{"formula": "Bi2SnTe4", "case": "two-dimensional crystal", "xc": "LDA", "lowest Γ-point phonon frequency excluding acoustic modes (imaginary reported as negative) [cm⁻¹]": 28.61}
{"formula": "HfGe2TiO8", "sg": "C2/m", "case": "on the lattice of HfZr2TiO8", "xc": "PBEsol", "lowest Γ-point phonon frequency excluding acoustic modes (imaginary reported as negative) [cm⁻¹]": -144.9}
{"formula": "AgAlNiPt", "sg": "P4mm, #99", "xc": "PBE", "lowest Γ-point phonon frequency excluding acoustic modes (imaginary reported as negative) [cm⁻¹]": 99.13}
{"formula": "IrO6Sr2Ti", "sg": "I4/m, #87", "xc": "PBEsol", "lowest Γ-point phonon frequency excluding acoustic modes (imaginary reported as negative) [cm⁻¹]": 30.95}
{"formula": "Rh2O3", "sg": "R-3c", "case": "+0.8% biaxial strain in the (0001) plane", "xc": "PBE", "lowest Γ-point phonon frequency excluding acoustic modes (imaginary reported as negative) [cm⁻¹]": 186.7}
{"formula": "Cu2InAlO5", "sg": "P63/mmc", "xc": "MACE-MPA-0 (machine-learned potential)", "lowest Γ-point phonon frequency excluding acoustic modes (imaginary reported as negative) [cm⁻¹]": 29.23}
{"formula": "AlCuPt2", "sg": "P4/mmm, #123", "case": "+3.6% strain along the [001] axis, no transverse cell relaxation", "xc": "PBEsol", "lowest Γ-point phonon frequency excluding acoustic modes (imaginary reported as negative) [cm⁻¹]": 83.92}
{"formula": "GeSSe", "case": "sheet, -1.2% uniaxial strain in its plane, at right angles to a shortest lattice vector", "xc": "PBE", "lowest Γ-point phonon frequency excluding acoustic modes (imaginary reported as negative) [cm⁻¹]": 121.3}
{"formula": "MgGeN2 (magnesium germanium nitride)", "sg": "P3m1, #156", "case": "at 6 GPa", "xc": "PBEsol", "lowest Γ-point phonon frequency excluding acoustic modes (imaginary reported as negative) [cm⁻¹]": 149.2}
{"formula": "TiPtS2Se2", "sg": "P2/m", "xc": "MACE-MPA-0+D3(BJ) (machine-learned potential)", "lowest Γ-point phonon frequency excluding acoustic modes (imaginary reported as negative) [cm⁻¹]": -75.43}
{"formula": "GaIn3Se4", "sg": "P3m1, #156", "xc": "MACE-MPA-0+D3(BJ) (machine-learned potential)", "lowest Γ-point phonon frequency excluding acoustic modes (imaginary reported as negative) [cm⁻¹]": 17.43}
{"formula": "1T-RhTe2", "sg": "P-3m1", "case": "+2.4% biaxial strain in the (0001) plane, other dimensions held", "xc": "PBEsol", "lowest Γ-point phonon frequency excluding acoustic modes (imaginary reported as negative) [cm⁻¹]": 108.8}
{"formula": "MgCdAlGa3O8", "sg": "R3m", "xc": "MACE-MPA-0 (machine-learned potential)", "lowest Γ-point phonon frequency excluding acoustic modes (imaginary reported as negative) [cm⁻¹]": 122.3}
{"formula": "Sr2NI (strontium nitride iodide)", "sg": "R-3m, #166", "case": "using the Ba2NI cell parameters", "xc": "PBEsol", "lowest Γ-point phonon frequency excluding acoustic modes (imaginary reported as negative) [cm⁻¹]": 35.86}
{"formula": "WMoS4", "case": "sheet, -0.5% biaxial strain in its plane", "xc": "GFN1-xTB (tight binding)", "lowest Γ-point phonon frequency excluding acoustic modes (imaginary reported as negative) [cm⁻¹]": 117.7}
{"formula": "Al3NPAs", "sg": "P3m1", "xc": "r²SCAN", "lowest Γ-point phonon frequency excluding acoustic modes (imaginary reported as negative) [cm⁻¹]": 80.45}
{"formula": "FeRu", "sg": "P4/mmm, #123", "case": "-0.5% strain applied along the [100] axis", "xc": "SevenNet-l3i5 (machine-learned potential)", "lowest Γ-point phonon frequency excluding acoustic modes (imaginary reported as negative) [cm⁻¹]": 104.0}
{"formula": "Cs2O3Pb", "sg": "Cmc2_1, #36", "case": "at 2 GPa", "xc": "PBEsol", "lowest Γ-point phonon frequency excluding acoustic modes (imaginary reported as negative) [cm⁻¹]": 44.21, "mean electronic dielectric constant ε∞": 4.148, "n∞ (orientational average)": 2.037}
{"formula": "PbSSe2Sn2", "sg": "P-3m1, #164", "xc": "RPBE", "lowest Γ-point phonon frequency excluding acoustic modes (imaginary reported as negative) [cm⁻¹]": -35.48}
{"formula": "wurtzite indium mononitride", "case": "(10-10) plane strained biaxially by +3%, remaining dimensions unchanged", "xc": "PBEsol", "lowest Γ-point phonon frequency excluding acoustic modes (imaginary reported as negative) [cm⁻¹]": 85.04}
{"formula": "Ba2O6PbZr", "sg": "P4/mmm, #123", "case": "(001) plane strained biaxially by +2.4%, remaining dimensions unchanged", "xc": "SevenNet-l3i5 (machine-learned potential)", "lowest Γ-point phonon frequency excluding acoustic modes (imaginary reported as negative) [cm⁻¹]": -51.23}
{"formula": "alpha-quartz germanium(IV) oxide", "sg": "P3_221, #154", "case": "(0001) plane strained biaxially by +3%, remaining dimensions unchanged", "xc": "PBEsol", "lowest Γ-point phonon frequency excluding acoustic modes (imaginary reported as negative) [cm⁻¹]": 104.7, "mean electronic dielectric constant ε∞": 3.074, "n∞ (orientational average)": 1.753, "refractive index difference ne − no": 0.021, "observed": "unstrained GeO2 (P42/mnm): electronic permittivity = 4.4 (along c); unstrained GeO2 (hexagonal, P3121): size of the birefringence = 0.04; unstrained GeO2 (quartz, P3121): refractive index = 1.735"}
{"formula": "CdHgS2", "sg": "P3m1, #156", "case": "(10-10) in-plane biaxial strain of +2.4%", "xc": "Stillinger-Weber (force field)", "lowest Γ-point phonon frequency excluding acoustic modes (imaginary reported as negative) [cm⁻¹]": 72.85}
{"formula": "cubic Sn3Y", "xc": "PBEsol", "lowest Γ-point phonon frequency excluding acoustic modes (imaginary reported as negative) [cm⁻¹]": 75.08}
{"formula": "As2BIn", "sg": "P-4m2, #115", "case": "(001) in-plane biaxial strain of +3%", "xc": "PBE", "lowest Γ-point phonon frequency excluding acoustic modes (imaginary reported as negative) [cm⁻¹]": 79.25}
{"formula": "GaAlN2", "sg": "P3m1", "xc": "PBEsol", "lowest Γ-point phonon frequency excluding acoustic modes (imaginary reported as negative) [cm⁻¹]": 181.2, "mean electronic dielectric constant ε∞": 5.127, "n∞ (orientational average)": 2.264, "refractive index difference ne − no": 0.037, "observed": "Al0.5Ga0.5N (alloy, P63mc): electronic permittivity = 4.4 (film, in the basal plane, infrared ellipsometry)"}
{"formula": "SeSn3Te2", "sg": "P-3m1, #164", "case": "using the Pb3SeTe2 cell parameters", "xc": "PET-OMAD-S (machine-learned potential)", "lowest Γ-point phonon frequency excluding acoustic modes (imaginary reported as negative) [cm⁻¹]": -48.93}
{"formula": "hcp gold", "sg": "P6_3/mmc, #194", "xc": "r²SCAN", "lowest Γ-point phonon frequency excluding acoustic modes (imaginary reported as negative) [cm⁻¹]": 38.06}
{"formula": "Hf2Mg3O7", "sg": "Cmc2_1, #36", "xc": "SevenNet-0 (machine-learned potential)", "lowest Γ-point phonon frequency excluding acoustic modes (imaginary reported as negative) [cm⁻¹]": -64.12}
{"formula": "MgZnSeTe", "sg": "Pmm2", "case": "+1.5% biaxial strain in the (001) plane", "xc": "PBEsol+U", "lowest Γ-point phonon frequency excluding acoustic modes (imaginary reported as negative) [cm⁻¹]": 53.64}
{"formula": "Ga4S3Se", "sg": "P3m1, #156", "case": "(0001) in-plane biaxial strain of -2.4%", "xc": "PBE+D3(BJ)", "lowest Γ-point phonon frequency excluding acoustic modes (imaginary reported as negative) [cm⁻¹]": 21.60, "mean electronic dielectric constant ε∞": 6.878, "n∞ (orientational average)": 2.623}
{"formula": "HfMg2O6Si", "sg": "Cc, #9", "xc": "MACE-MPA-0 (machine-learned potential)", "lowest Γ-point phonon frequency excluding acoustic modes (imaginary reported as negative) [cm⁻¹]": 110.6}